{"compound": "Ir5Mo", "space_group": "Amm2, no. 38", "method": "PBEsol", "average DOS within approximately ±0.4 eV of the Fermi level [states/eV per atom]": 0.797}
{"compound": "Ag6Y2Ca", "space_group": "P6/mmm, no. 191", "method": "vdW-DF-cx", "average DOS within approximately ±0.4 eV of the Fermi level [states/eV per atom]": 0.596}
{"compound": "FeKS3", "space_group": "R-3m, no. 166", "method": "r²SCAN", "B0 [GPa]": 38}
{"compound": "Hf3Se2", "system": "neutral Hf vacancy (8-fold site) in a sheet, 20-atom simulation cell, Hf-rich chemical potentials", "method": "PBEsol", "defect formation energy [eV]": 2.05}
{"compound": "PdV5", "space_group": "C2/m, no. 12", "system": "Cr at the vanadium position (site 2 of 3), 1 out of 20", "method": "r²SCAN", "average DOS within approximately ±0.4 eV of the Fermi level [states/eV per atom]": 0.970}
{"compound": "Sr5N2Se2", "space_group": "C2/m, no. 12", "method": "HSE06", "formation energy from the elements [eV atom⁻¹]": -1.22}
{"compound": "TaLaBa2O6", "space_group": "C2/m, no. 12", "system": "Cs at the Ba position, 1 out of 8", "method": "PBEsol", "net spin magnetic moment per cell [μB]": 0.993, "max. atomic spin moment ms [μB]": 0.055}
{"compound": "Y9Cu2Pd22Au3", "space_group": "P1", "system": "far pair", "method": "MACE-MPA-0 (machine-learned potential)", "pair binding energy (negative = bound) [eV]": 0.069}
{"compound": "AlCuTi", "space_group": "Imma, no. 74", "method": "r²SCAN", "average DOS within approximately ±0.4 eV of the Fermi level [states/eV per atom]": 0.510, "spin polarization around the Fermi energy [%]": 0.01, "max. atomic spin moment ms [μB]": 1.070}
{"compound": "Pt3Te8", "space_group": "R-3, no. 148", "system": "neutral Pt vacancy, 33-atom simulation cell, Te-rich chemical potentials", "method": "optB88-vdW", "remark": "doubtful: it includes the strain energy of another functional's geometry", "defect formation energy [eV]": 0.26}
{"compound": "PtVSe3Te", "space_group": "Pm, no. 6", "system": "2D form, thickness of 2 layers", "method": "LDA", "average DOS within approximately ±0.2 eV of the Fermi level [states/eV per atom]": 0.444, "spin polarization around the Fermi energy [%]": 64.95, "max. atomic spin moment ms [μB]": 0.927}
{"compound": "In2Mg", "space_group": "Cm, no. 8", "system": "(010) slab, film 6.7 angstroms in thickness", "method": "PBEsol", "surface formation energy [J/m^2]": 0.57}
{"compound": "Mg3BN3", "space_group": "P4/mmm, no. 123", "system": "(110) slab, film 6.5 angstroms in thickness", "method": "HSE12s", "calculated band gap Eg [eV]": 1.63}
{"compound": "MoWTaSe6", "space_group": "Cm, no. 8", "method": "rVV10", "average DOS within approximately ±0.4 eV of the Fermi level [states/eV per atom]": 0.398}
{"compound": "IrZrScMg", "space_group": "F-43m, no. 216", "system": "Zn at the Mg position, 1 out of 8", "method": "r²SCAN", "cell length a [Å]": 6.683, "mean dopant-site bond length (CN = 8) [Å]": 2.837, "change in cell volume per atom [%]": -0.696}
{"compound": "GaCuMg6O8", "space_group": "P4/mmm, no. 123", "system": "neutral Cu-on-Mg antisite (site 1 of 3), simulation box of 32 atoms", "method": "r2SCAN+D4", "average DOS within approximately ±0.4 eV of the Fermi level [states/eV per atom]": 0.192}
{"compound": "AgCuO2", "space_group": "P21/c", "system": "(001) surface, 7.2 Å film", "method": "MACE-MPA-0 (machine-learned potential)", "surface formation energy [J/m^2]": 0.68}
{"compound": "ZnCuNiZr", "space_group": "F-43m, no. 216", "system": "neutral Ni vacancy, 32-site supercell, all Δμ = 0 relative to the elemental phases", "method": "HSE06", "remark": "doubtful: it includes the strain energy of another functional's geometry", "defect formation energy [eV]": 0.96}
{"compound": "RuMoWV", "space_group": "F-43m, no. 216", "method": "HSE06", "calculated band gap Eg [eV]": 0.00}
{"compound": "Al4GaN5", "space_group": "Immm, no. 71", "method": "HSE06", "calculated band gap Eg [eV]": 4.61}
{"compound": "HfTa2TiSi2", "space_group": "Pmc21", "method": "MACE-MPA-0 (machine-learned potential)", "transverse acoustic velocity vT in polycrystalline form [km/s]": 2.958, "θD^el [K]": 384.4}
{"compound": "CuRh2O4", "space_group": "Fd-3m", "method": "vdW-DF", "average DOS within approximately ±0.4 eV of the Fermi level [states/eV per atom]": 0.893, "spin polarization around the Fermi energy [%]": -15.35, "max. atomic spin moment ms [μB]": 0.207, "experiment": "CuRh2O4 (tetragonally distorted spinel, I41/amd): ordered moment 0.56 μB (powder, for Cu, 4 K, neutron scattering)"}
{"compound": "InGaSSe", "space_group": "R3m", "method": "LDA", "calculated largest energy gap near the Fermi level [eV]": 0.387, "calculated ε(lowest unoccupied) − ε(highest occupied) [eV]": 0.387}
{"compound": "SnGa3Au4Ca2", "space_group": "P-4m2, no. 115", "system": "neutral Au vacancy (site 2 of 3), simulation box of 30 atoms", "method": "AM05", "average DOS within approximately ±0.4 eV of the Fermi level [states/eV per atom]": 0.421}
{"compound": "InBa", "space_group": "Cmcm, no. 63", "system": "(010) slab, film 12.4 angstroms in thickness", "method": "r²SCAN", "workfunction [eV]": 2.06}
{"compound": "ZrHf5P2As2", "space_group": "Amm2, no. 38", "method": "HSE06", "average DOS within approximately ±0.4 eV of the Fermi level [states/eV per atom]": 0.358, "mixing energy relative to Hf3PAs and Zr3PAs in the Cmcm structure [meV atom⁻¹]": 4.466}
{"compound": "Mn2Sb2O7", "space_group": "Fd-3m, no. 227", "system": "F at the O position (4-fold site), 1 out of 28", "method": "r²SCAN", "remark": "not the ground state; doubtful: the moment doesn't fit the electron count, so bands are partly filled on this k-mesh", "net spin magnetic moment per cell [μB]": 40.06, "max. atomic spin moment ms [μB]": 4.446}
{"compound": "Cu3Au-type SnNi3", "system": "vanadium at the Ni position, 1 out of 24", "method": "PBEsol", "average DOS within approximately ±0.4 eV of the Fermi level [states/eV per atom]": 0.736, "spin polarization around the Fermi energy [%]": 2.23, "net spin magnetic moment per cell [μB]": 2.122, "max. atomic spin moment ms [μB]": 0.994}
{"compound": "arsenopyrite-type RhP2", "space_group": "P21/c", "method": "evGW0@r2SCAN", "calculated band gap Eg [eV]": 0.96, "experiment": "band gap 1.0 eV (298 K, one-figure value compiled from Landolt-Börnstein)"}
{"compound": "AlB2-type ZrB2", "space_group": "P6/mmm", "system": "W substituting for Zr, 1 in 8", "method": "TM", "average DOS within approximately ±0.4 eV of the Fermi level [states/eV per atom]": 0.177}
{"compound": "YMnPt6", "space_group": "P4/mmm", "system": "Fe substituting for Pt (next to 8 Pt and 4 Y), 1 in 24", "method": "r²SCAN", "remark": "doubtful", "net spin magnetic moment per cell [μB]": 21.82}
{"compound": "Al2Ga3SbN3As3", "space_group": "P31m, no. 157", "system": "(10-10) slab, film 10.3 angstroms in thickness", "method": "r²SCAN", "E_vac − E_CBM [eV]": 3.99}